HISS run on Ca4ZnO5 in I4, +1.8% shear deformation between [001] and [110] finished: calculated band gap = 5.86 eV
DSH run on ordered Cd0.5Zn0.5S in P3m1 finished: calculated E_g (direct) = 2.922 eV
PET-OMat-S+D3(BJ) (machine-learned potential) run on NaLi2LaP2 in P-3m1 finished: ΔH_f = -1.01 eV per atom
HSE06 run on Mg2Sc2Ag3 in R-3m (remark: doubtful: it includes the strain energy of another functional's geometry) finished: ΔH_f = -0.17 eV per atom
PBEsol run on NbAuAl in P63/mmc finished: ΔH_f = -0.32 eV per atom
PET-MAD-S 1.6 (machine-learned potential) run on BeCu2SnSeS3 in P1, at 10 GPa finished: lowest Γ-point phonon frequency excluding acoustic modes (imaginary reported as negative) = 57.70 cm-1
PET-OMat-S (machine-learned potential) run on In2GaP3 in R3 finished: Voigt–Reuss–Hill shear modulus = 35.80 GPa, modulus of elasticity (Hill average) = 90.08 GPa, elastic constant C11 = 112.9 GPa, elastic constant C12 = 43.94 GPa, elastic constant C13 = 27.24 GPa, elastic constant C33 = 136.1 GPa
HSE06 run on Sc3C2 in P-3m1, at a pressure of 15 GPa finished: calculated band gap = 0.00 eV
r²SCAN run on InGaAl2P4 in Cm, -4.5% (001) biaxial strain finished: longest In bond length in the first coordination shell = 2.495 angstrom, lattice strain Δd/d_0 of the (001) planes = 3.744 %
r²SCAN+SOC run on SrMgAg2In2 in P-3m1 finished: atomic volume = 24.8 Å^3/atom
SevenNet-0 (machine-learned potential) run on VSn3 in I4/mmm finished: atomic volume = 23.6 Å^3/atom
r²SCAN run on ScRu3C in Pm-3m (remark: without LO-TO splitting) finished: top zone-centre optical mode = 520 cm-1
r²SCAN run on Al3Te2Se in C2/m finished: calculated band gap = 0.00 eV
HSE06 run on Zn4S2SeTe in R3m finished: N(E) within ~0.2 eV of E_F = 0.126 states/eV per atom
HISS run on Gd3ScO in Pm-3m, -1.2% (001) biaxial strain (remark: not the ground state) finished: total magnetic moment per atom = 4.96 Bohr magnetons per atom
rVV10 run on Pb3CdSSe3 in Imm2, -0.5% biaxial strain in the (001) plane finished: elastic strain energy = 0.561 meV atom⁻¹, avg. in-plane stress (+ = tension) = -0.646 GPa
HSE06 run on α-ZnP2 in P43212, +1.5% shear strain between [001] and [100] finished: calculated band gap = 2.19 eV; vs measured: unstrained ZnP2 (P41212): band gap 2.18 eV (single crystal, 293 K)
HSE06 run on BaZn2GaGe in I-4m2, lattice parameters set to BaAu2GaGe values finished: N(E) within ~0.2 eV of E_F = 0.349 states/eV per atom
PET-OMAD-S (machine-learned potential) run on PtAgZn6 in P-6m2 finished: ΔH_f = -0.23 eV per atom
PBEsol+DMFT run on TaCr2C2N in Amm2 finished: largest screened d-shell local moment in the paramagnetic phase = 0.129 μ_B, largest instantaneous d-electron local moment = 1.861 μ_B, quasiparticle mass enhancement = 1.194
LDA+SOC run on Zr2NbRh in P4/mmm, lattice parameters set to Zr2NbAu values finished: calculated band gap = 0.00 eV
r²SCAN run on MgPt6Ga in P4/mmm finished: N(E) within ~0.2 eV of E_F = 0.669 states/eV per atom
r²SCAN run on In in Im-3m finished: ρ = 7.160 g/cm^3, average nearest-neighbour interatomic distance = 3.258 angstrom, unit-cell parameter a = 3.762 angstrom, In-site bond length averaged over the 8 nearest neighbours = 3.258 angstrom; vs measured: In (A6, I4/mmm): density 7.31 g/cm³ (298 K)
r²SCAN+D3(BJ) run on 1T-TiS2, +1.2% shear deformation between [1-100] and [11-20] finished: elastic strain energy = 0.538 meV atom⁻¹, shear stress = 0.745 GPa
r²SCAN run on ZrMoP in P-62m finished: intrinsic resistivity at 300 K = 53.6 micro-ohm cm
r²SCAN run on TaRu3Ge2 in P4/mmm, -1.6% strain applied along the [001] axis (remark: doubtful) finished: elastic strain energy = 2.754 meV atom⁻¹
PBEsol+DMFT run on YRh2Al2 in Fmmm finished: calculated band gap = 0.00 eV
HSE03 run on Hf2AlSi2 in Immm, -1.6% (010) biaxial strain finished: N(E) within ~0.2 eV of E_F = 0.349 states/eV per atom, elastic strain energy = 7.290 meV atom⁻¹, avg. in-plane stress (+ = tension) = -4.524 GPa
r²SCAN run on SnS2 in Pbcn finished: ΔH_f = -0.34 eV per atom; vs measured: SnS2 (berndtite, P-3m1): formation enthalpy -0.578 eV/atom
r²SCAN run on BeAuVO4 in I-4, lattice parameters set to BeAgVO4 values finished: average nearest-neighbour interatomic distance = 1.743 angstrom, Au-site bond length averaged over the 4 nearest neighbours = 2.350 angstrom
r²SCAN run on CsNO2 in Imm2 (remark: doubtful) finished: electron effective mass m* = 3.93 m_e
r²SCAN run on CaZnSbH in P3m1 finished: atomic volume = 19.6 Å^3/atom